Q: What does rVV10 give for B₂NP (Amm2)?
A: The atomic volume is 12.8 Å^3/atom.

Task: estimate the PBE result for ordered Sn₀.₅Si₀.₅C (P4̄m2) ((001) in-plane biaxial strain of +1.6%).
Answer: atomic volume 13.4 Å^3/atom

Q: What does PET-OMat-S (machine-learned potential) give for LiHgSnSb₂ (P4̄m2)?
A: The atomic volume is 31.7 Å^3/atom.

Q: What does PBEsol give for Tl2InCl3 (Cmmm)?
A: The atomic volume is 26.5 Å^3/atom.

Task: estimate the PBE+D3(BJ) result for 1T-tin diselenide (P3̄m1) (+1% uniaxial deformation along [11̄00]).
Answer: atomic volume 25.7 Å^3/atom
Measurements on unstrained SnSe2 (P-3m1) find a volume of 25.74 Å³/atom (diffraction).

Q: What does MACE-MPA-0 (machine-learned potential) give for Y₂Re₄SiGeC₂ (Amm2) ((001) in-plane biaxial strain of -1.2%)?
A: The atomic volume is 15.8 Å^3/atom.

Task: estimate the PBE+U result for V₂CrO₃F₆ (Cc).
Answer: atomic volume 13.3 Å^3/atom

Task: estimate the PBEsol result for ZrSi₂O₆ (C222) (6 GPa).
Answer: atomic volume 16.2 Å^3/atom

Task: estimate the MACE-MPA-0 (machine-learned potential) result for CoNiAl₂ (Cmcm) ((001) in-plane biaxial strain of +2%).
Answer: atomic volume 12.1 Å^3/atom

Q: What does r2SCAN+D3(BJ) give for Sn3SiS4Se4 (P-3m1)?
A: The atomic volume is 23.3 Å^3/atom.

Q: What does GFN1-xTB (tight binding) give for ordered Hf₀.₂₅Ti₀.₇₅N (P4/mmm) ((100) in-plane biaxial strain of -1.5%)?
A: The atomic volume is 9.3 Å^3/atom.

Task: estimate the rev-vdW-DF2 result for MgSnZn₂O₄ (Cm) (+1.5% uniaxial deformation along [001]).
Answer: atomic volume 12.6 Å^3/atom

Q: What does PBEsol give for IrRh₂Co₃ (Cm)?
A: The atomic volume is 12.2 Å^3/atom.

Task: estimate the LAK result for TiO₂ (titanium dioxide) (P3₂21) ((0001) in-plane biaxial strain of +1.6%).
Answer: atomic volume 20.3 Å^3/atom
When unstrained TiO2 (P42/mnm) is measured, the volume is 10.40 Å³/atom (diffraction).

Task: estimate the PET-OMat-S (machine-learned potential) result for CdMgZn₂Se₄ (P4̄2m) ((110) in-plane biaxial strain of +2.4%).
Answer: atomic volume 26.7 Å^3/atom

Task: estimate the PBE result for RhCo (R3̄m).
Answer: atomic volume 12.9 Å^3/atom

Q: What does SevenNet-l3i5 (machine-learned potential) give for PtPdNi₂Si₄ (Pm)?
A: The atomic volume is 13.7 Å^3/atom.

Task: estimate the GFN1-xTB (tight binding) result for ordered In₀.₅Al₀.₅P (P3m1) ((0001) in-plane biaxial strain of +1%).
Answer: atomic volume 24.3 Å^3/atom

Q: What does MACE-MPA-0 (machine-learned potential) give for Ti₂NbTa₂C₅ (R3m) (-3% uniaxial deformation along [0001])?
A: The atomic volume is 10.7 Å^3/atom.

Task: estimate the LDA result for Pb₃SnSeTe₃ (P4/mmm) (-1% uniaxial deformation along [110]).
Answer: atomic volume 30.1 Å^3/atom

Q: What does LDA give for MoSeTe (P3̄m1)?
A: The atomic volume is 21.7 Å^3/atom.

Q: What does PET-OMat-S (machine-learned potential) give for Ti2Ni2AlSb (R3m) (-1.6% biaxial strain in the (0001) plane)?
A: The atomic volume is 16.2 Å^3/atom.

Task: estimate the PET-OMAD-S+D3(BJ) (machine-learned potential) result for InGa₃SeS₃ (P3m1).
Answer: atomic volume 22.0 Å^3/atom

Task: estimate the PET-OMat-S (machine-learned potential) result for LaIr₃GeSi (P6/mmm).
Answer: atomic volume 17.5 Å^3/atom

Task: estimate the PBE result for FeNiO₂ (R3̄m).
Answer: atomic volume 9.5 Å^3/atom

Task: estimate the PET-OMat-S (machine-learned potential) result for RuGe (F4̄3m).
Answer: atomic volume 20.8 Å^3/atom

Q: What does LDA give for Sc2Ge2S5 (P-3m1)?
A: The atomic volume is 19.5 Å^3/atom.

Task: estimate the PET-OMAD-S (machine-learned potential) result for Nb₂Si₃C₅ (R3m) (-2% uniaxial deformation along [0001]).
Answer: atomic volume 11.7 Å^3/atom

Task: estimate the vdW-DF-cx result for Cd2SSe (P-4m2) (-3% biaxial strain in the (001) plane).
Answer: atomic volume 26.7 Å^3/atom

Task: estimate the LDA result for TiSnS4 (Imma) (-1% uniaxial strain along [001]).
Answer: atomic volume 20.3 Å^3/atom

Q: What does PBEsol give for In2TeS (P21/m)?
A: The atomic volume is 27.7 Å^3/atom.

Task: estimate the LDA result for Li₃Hg₂SbO₆ (C2/m).
Answer: atomic volume 11.3 Å^3/atom